Simulation summary

According to SevenNet-0 (machine-learned potential), monoclinic Sr2RuNbO6 in C2/m, monoclinic (uniaxial strain ε = +1% along [010]) has an E_strain of 0.558 meV atom⁻¹ and a uniaxial stress (tension positive) of 1.367 GPa.
At the PBE level, monoclinic LiAu7O4 in C2/m, monoclinic shows a calculated density of 11.53 g/cc, an average distance from each atom to its closest neighbor of 2.010 angstrom, a lattice parameter a of 6.580 angstrom, a b lattice parameter of 6.718 angstrom, a c of 9.452 angstrom and an angle between the a and c axes of the conventional cell of 91.75 degrees.
At the r²SCAN+D3(BJ) level, monoclinic Ga2SbBr in Cm, monoclinic shows a reciprocal of the direction-averaged inverse hole effective mass of 0.519 m₀.
At the EAM (force field) level, hexagonal PtAu in P-6m2, hexagonal (remark: doubtful: it relaxed to a cell whose proportions differ from the given one's by over 8%) shows a modulus of rigidity (Hill average) of 40.23 GPa, a Young's modulus (Voigt–Reuss–Hill average) of 111.6 GPa and an energy relative to the CuPt-type phase of 16.32 meV atom⁻¹.
According to PET-MAD-S 1.6 (machine-learned potential), tetragonal YFe2Si2 in I4/mmm, tetragonal has an incompressibility of 133 GPa.
At the SevenNet-0 (machine-learned potential) level, β′-AuZn (under biaxial strain of -3.6% in the (001) plane) shows a lowest Γ-point phonon frequency excluding acoustic modes (imaginary reported as negative) of 91.73 1/cm.
According to PBE+U, hexagonal K6NiO4 in P6_3mc, hexagonal has a ΔEf of -1.3 eV per atom.
According to LDA, monoclinic ZrCl4 in P2/c, monoclinic (under biaxial strain of +1.5% in the (010) plane) has an E_strain of 1.238 meV atom⁻¹ and a mean biaxial stress (tension positive) of 0.512 GPa.
At the PBE+D3(BJ) level, monoclinic Al6AsP2Sb3 in Cm, monoclinic (uniaxial strain ε = -0.8% along [001]) (remark: doubtful: it includes the strain energy of another functional's geometry) shows an E_strain of -0.761 meV atom⁻¹.
According to PBE+D3, LiF has a mean high-frequency relative permittivity of 2.059, a polarization-averaged long-wavelength refractive index of 1.435 and a birefringence n∥ − n⊥ relative to the optic axis of 0.000. Measurements on it find an electronic permittivity of 1.9 (table mostly at 300 K) and a refractive index of 1.392 (single crystal, visible).
At the MACE-MPA-0 (machine-learned potential) level, monoclinic GeSi6C in Pm, monoclinic (uniaxial strain ε = +2.4% along [010]) shows a V/N of 18 Å³/atom.
At the optB88-vdW level, cubic diamond (C) shows a calculated smallest valence-to-conduction band gap at the same k-point of 5.735 eV. Experimentally, it has a smallest direct gap of 7.3 eV (diamond, 298 K).
According to PET-OMat-S (machine-learned potential), tetragonal Ba2AlAsSe6 in P4/mmm, tetragonal has a V/N of 27 Å³/atom.
At the WC level, SnSi2CGe2 in P3m1 (-3% uniaxial strain along [0001]) shows an E_strain of 10.43 meV atom⁻¹ and a uniaxial stress (tension positive) of -5.694 GPa.
At the PBEsol level, tetragonal Sn2GaTaO6 in P4/mmm, tetragonal (remark: doubtful) shows an electron effective mass m* of 0.41 m₀.
According to PBE, layered LiNiO2 in R-3m (-1.5% biaxial strain in the (0001) plane) has a total magnetic moment per atom of 0.2 μB per atom.
At the PBEsol level, hexagonal Ti6BSi2 in P-62m, hexagonal (under biaxial strain of -0.8% in the (0001) plane) shows a lattice parameter a of 6.673 angstrom, a c of 3.301 angstrom, a calculated density of 4.620 g/cc, an average distance from each atom to its closest neighbor of 2.472 angstrom, a minimum distance from B to its nearest neighbors of 2.294 angstrom and a distance from boron to the furthest atom in its first coordination sphere of 2.294 angstrom. When unstrained Ti6BSi2 (P-62m) is measured, a = 6.803, c = 3.337 Å (polycrystal, 295 K, X-ray diffraction).
At the PBE level, Fe4P in P-43m shows a spin polarization around the Fermi energy of -24.07 % and a largest atomic spin magnetic moment of 1.975 μ_B.
According to GLLB-SC, cubic CsPbBr3 in Pm-3m, cubic (+3% shear deformation between [110] and [001]) has a calculated Eg of 2.7 eV.
According to PBE, RbAu in Pm-3m (+1.5% biaxial strain in the (001) plane) (remark: without LO-TO splitting) has a highest Γ-point phonon frequency of 58 1/cm.
At the WC level, orthorhombic TiSiO4 in Pmc2_1, orthorhombic (remark: doubtful) shows a reciprocal of the direction-averaged inverse hole effective mass of 1.655 m₀.
According to PBEsol, ScGaAl2N4 in P3m1 (-1% biaxial strain in the (0001) plane) has a V/N of 11 Å³/atom.
According to GFN1-xTB (tight binding), omega-phase Ti has a V/N of 18 Å³/atom. As measured, Ti (P63/mmc) has a volume of 17.66 Å³/atom (diffraction).
According to PBE, wurtzite AlSb (under biaxial strain of +1.2% in the (11-20) plane) has an E_strain of 2.735 meV atom⁻¹ and a mean biaxial stress (tension positive) of 1.221 GPa.
At the revTPSS level, trigonal NaLiSO in P3m1, trigonal shows a V/N of 17 Å³/atom.
At the PBE level, GeBiSbTe4 in C2/m (-2% biaxial strain in the (001) plane) shows a lattice parameter a of 26.38 angstrom, a b lattice parameter of 4.258 angstrom, a c of 7.720 angstrom, a calculated density of 7.045 g/cc, an average distance from each atom to its closest neighbor of 2.996 angstrom and a minimum distance from Bi to its nearest neighbors of 3.072 angstrom.
At the LDA level, rhombohedral Li2GeMoO6 in R-3, rhombohedral (remark: doubtful: it includes the strain energy of another functional's geometry) shows a ΔEf of -2.2 eV per atom.
According to PBE, cubic BaTiO3 has a calculated Eg of 1.8 eV. Experimentally, BaTiO3 (Pm-3m) has a band gap of 3.41 eV (thermal gap from high-temperature equilibrium conductivity (above 600 C), conductivity minimum vs PO2).
According to GFN1-xTB (tight binding), trigonal ordered Ge0.125Si0.875C in P3m1, trigonal has an electron effective mass m* of 0.54 m₀.
According to PBEsol, orthorhombic NiSi in Pmmn, orthorhombic has a density of states within about 0.2 eV of the Fermi energy of 0.273 states/eV per atom and an average Fermi velocity of 5.899 10⁵ m/s.
According to PBE, cubic BaPtSi in P2_13, cubic has a V/N of 25 Å³/atom.
According to PBE, CaZn5O6 in P-4m2 has an electron effective mass m* of 0.20 m₀.